## CdAlGaS4 in I-4, -1% (110) biaxial strain
MACE-MPA-0 (machine-learned potential) results
volume: 23 Å³ per atom

## CoFe in R-3m
PBEsol results
density: 8.875 g/cm³
mean distance to the nearest neighbour: 2.473 Å
lattice constant a: 2.480 Å
lattice constant c: 12.10 Å
shortest distance from Co to another atom: 2.473 Å
observed: CoFe (wairauite, Pm-3m): density = 8.23 g/cm³ (calculated from X-ray cell)

## α-quartz GeO2 in P3_121
rSCAN results
volume: 14 Å³ per atom
observed: volume = 13.54 Å³/atom (298 K, diffraction)

## Cd2MnSeTe2 in Imm2, -3% biaxial strain in the (001) plane
PBEsol results
net moment: 0.8 μB per atom

## GeBi2Te4, 2D sheet
r2SCAN results
remark: doubtful
electron affinity: 4.9 eV

## YHF in F-43m, at 12 gigapascals
LDA results
volume: 11 Å³ per atom

## Co3Cu4Pt in P3m1
revPBE results
calculated band gap: 0.0 eV

## Sr2PtO2S2 in Imm2, +1% uniaxial strain along [001]
PBEsol results
remark: doubtful
density of states within about 0.2 eV of the Fermi level: 0.145 states/eV per atom

## AlB2 in P6/mmm, +0.75% (10-10) biaxial strain
WC results
volume: 9 Å³ per atom

## Bi2Te2S, 2D sheet
PBE results
lattice constant a: 4.280 Å
mean distance to the nearest neighbour: 3.040 Å
height between the outermost atoms: 7.094 Å
shortest distance from S to its first shell of neighbours: 3.032 Å
longest distance from S to its first shell of neighbours: 3.032 Å

## La4O3S3 in P2/m
PBEsol results
energy of formation: -2.7 eV per atom

## zinc-blende Si0.5Ge0.5 in F-43m, +3.6% (110) biaxial strain
PET-MAD-S 1.6 (machine-learned potential) results
energy relative to the unstrained cell: 28.64 meV/atom
mean in-plane stress, positive in tension: 5.639 GPa

## TaMoS4 in P-6m2, +1% (0001) biaxial strain
PBE+D3(BJ) results
volume: 18 Å³ per atom

## VHfS4 in P2/m
PBE+D3(BJ) results
volume: 19 Å³ per atom

## Hf4S7Se in R3m
rSCAN results
remark: doubtful: it includes the strain energy of another functional's geometry
energy of formation: -1.8 eV per atom

## DyAlO3 in R-3c
r2SCAN+rVV10 results
largest spin moment on one atom: 4.841 μB
observed: DyAlO3 (Pnma): ordered moment = 8.2 μB (for Dy, 1.5 K)

## MnCl2 in C2/m
rev-vdW-DF2 results
mean distance from the Cl site to its 3 nearest neighbours: 2.524 Å

## ordered Al0.75In0.25P in P-43m, +1% (001) biaxial strain
GFN1-xTB (tight binding) results
energy relative to the unstrained cell: 1.228 meV/atom
mean in-plane stress, positive in tension: 0.866 GPa

## Li2GeMoO6 in R-3, strained +4.5% in shear between [11-20] and [1-100]
PET-OMat-S (machine-learned potential) results
energy relative to the unstrained cell: 6.946 meV/atom
shear stress: 4.980 GPa

## CaPd2As2 in I4/mmm, +3% biaxial strain in the (001) plane
SevenNet-l3i5 (machine-learned potential) results
lowest optical phonon at the zone centre (negative if imaginary): -47.10 cm⁻¹

## VSnTe4 in P-3m1
PBE+D3(BJ) results
energy of formation: -0.1 eV per atom

## Hf3Zr3N4O6 in Cm
HSE06@PBE results
calculated smallest direct gap: 4.519 eV

## SbSI in Pnma, +2.25% uniaxial deformation along [001]
HSE06 results
remark: doubtful: the step to a band edge, which was taken from another method's bands, may not hold here
calculated smallest direct gap: 2.307 eV
observed: unstrained SbSI (paraelectric, Pnma): smallest direct gap = 1.88 eV (along c, 298 K, E parallel to c, absorption edge)

## SnZrO3 in Pm-3m, cell parameters taken from PbZrO3
PET-OMAD-S (machine-learned potential) results
bulk modulus: 156 GPa

## BaCaZr2O6 in P4/mmm
rigid-ion Morse (force field) results
elastic constant C44: 65.71 GPa

## Re2MoO9 in P4/mmm, -2% uniaxial deformation along [110]
MACE-MPA-0 (machine-learned potential) results
volume: 14 Å³ per atom

## NiSi2 in P-3m1, on the lattice of NiAl2
PBEsol results
density of states within about 0.2 eV of the Fermi level: 0.469 states/eV per atom

## Ti2Ge2SeS in P4mm, on the lattice of Zr2Ge2SeS
LDA results
calculated band gap: 0.0 eV

## TaS2 in R-3m
LDA results
density of states within about 0.2 eV of the Fermi level: 0.485 states/eV per atom
mean Fermi velocity: 5.341 10⁵ m/s

## ScNbSe4 in P-6m2, -1.2% (0001) biaxial strain
PBE+D3(BJ) results
remark: doubtful
energy relative to the unstrained cell: 2.709 meV/atom

## HfZr2N3 in P6_3/mmc
WC results
density of states within about 0.4 eV of the Fermi level: 0.261 states/eV per atom

## Sr4AuInN2 in Amm2, +2.4% uniaxial deformation along [100]
PBEsol results
longest distance from In to its first shell of neighbours: 2.927 Å
mean transverse strain: -0.644 %